When PuPaO6 in I4/m, #87 is calculated with HSE06, the computed band gap Eg is 2.61 eV. When CuCaSeF in P4/nmm, #129 is calculated with HSE06, the computed band gap Eg is 2.52 eV. We ran HSE06 on Ni4Ti2ZrAs4 in Pm, #6 and found that its computed band gap Eg is 0.00 eV. We ran r2SCAN on NiMnScP2 in I-4m2, #119 and found that its computed band gap Eg is 0.00 eV. We ran r²SCAN+U on VBeF5 in C2/c, #15 and found that its computed band gap Eg is 1.67 eV. We ran HSE06 on Rh2FeSr4O9 in P321, #150 and found that its computed band gap Eg is 1.41 eV. When V2CrAg2S6 in C2/m, #12 is calculated with r2SCAN, the computed band gap Eg is 0.22 eV. We ran r²SCAN+rVV10 on Tl2CsBrF2 in P21/m, #11 and found that its computed band gap Eg is 3.61 eV. We ran HSE06 on RhGaCl6 in C2, #5 and found that its computed band gap Eg is 3.47 eV. We ran HSE06 on Rb3HoP2O8 in P-3m1, #164 (remark: 4f levels left out) and found that its computed band gap Eg is 6.53 eV. We ran r²SCAN+U+rVV10 on PbMgCrCl6 in Cc and found that its computed band gap Eg is 1.41 eV. We ran r2SCAN on Sn4Pd15Cr in P4/mmm, #123 and found that its computed band gap Eg is 0.00 eV. We ran r2SCAN on Zr3MnAl3Si2 in P-62m and found that its computed band gap Eg is 0.00 eV. When CuCaF6 in P-1, #2 is calculated with HSE06, the computed band gap Eg is 2.09 eV. When ZnNi3Ce2Si4 in P-4m2, #115 is calculated with HSE06, the computed band gap Eg is 0.00 eV. We ran HSE06 on CsCrP2SeS6 in C2 and found that its computed band gap Eg is 3.07 eV. When ZrAcAsO2 in Cmcm, #63 is calculated with HSE06, the computed band gap Eg is 0.00 eV. We ran HSE06 on C8H12NO5PS2 in P21/m and found that its computed band gap Eg is 5.27 eV. When U3Rb3Ge2O13 in P-62c, #190 is calculated with HSE06, the computed band gap Eg is 3.85 eV. We ran HSE06 on Ca3TeSe2 in Immm, #71 and found that its computed band gap Eg is 2.50 eV. When InBa5Ge2 in I4/mcm, #140 is calculated with r2SCAN, the computed band gap Eg is 0.00 eV. When Pu2ScCl6 in C2/m, #12 is calculated with HSE06, the computed band gap Eg is 0.41 eV. Measurements on Ti4La4BaO15 (P-3c1) find a band gap of 3.85 eV (powder, diffuse reflectance onset). When Ti4La4BaO15 in P3c1, #158 is calculated with HSE06, the computed band gap Eg is 4.54 eV. We ran HSE06 on C12H9Cl5FeN3P3 in P21/m and found that its computed band gap Eg is 3.69 eV. We ran r2SCAN on La4GaC in Cmc21 and found that its computed band gap Eg is 0.00 eV. When TmSeF in Pnma, #62 is calculated with HSE06 (remark: 4f levels left out), the computed band gap Eg is 3.83 eV. When Zn4Y8Ba5O21 in I4/m, #87 is calculated with HSE06, the computed band gap Eg is 4.90 eV. When SnAu4Pd4 in I4/mmm, #139 is calculated with HSE06, the computed band gap Eg is 0.00 eV. When U3LiNa3S8 in R-3m, #166 is calculated with HSE06, the computed band gap Eg is 2.28 eV. When CdRb2PH in P21/m, #11 is calculated with HSE06, the computed band gap Eg is 2.33 eV. When Os2CeLaP2O2 in P4mm, #99 is calculated with HSE06, the computed band gap Eg is 0.00 eV. When BaCa5Te6 in C2/m is calculated with HSE06, the computed band gap Eg is 2.26 eV.